| compound | symmetry | functional | static k value | expt. |
|---|---|---|---|---|
| Tl2CS3 | C2/c, #15 | r2SCAN and r2SCAN+rVV10 | 19.5 | - |
| Nd4S3Br6 | C2/c, #15 | r2SCAN and r2SCAN+rVV10 | 17.0 | - |
| CsHoCoSe3 | Cmcm | r2SCAN+rVV10 and PBEsol+U | 13.0 | - |
| Sr5Sn2P6 | Pbam | r2SCAN and r2SCAN+rVV10 | 15.6 | - |
| Hf(AsO4)F | C2/m, #12 | DFT-r2SCAN | 11.5 | - |
| RbCoF3 | Cmcm, #63 | r2SCAN+U and HSE06 | 6.4 | RbCoF3 (Pm-3m): static permittivity = 6.32 (infrared reflectivity fit) |
| CoGaCrO4 | P4122, #91 | r2SCAN+U and HSE06 | 10.1 | - |
| Sr4PdTi3O12 | P-1, #2 | DFT-r2SCAN | 238.0 | - |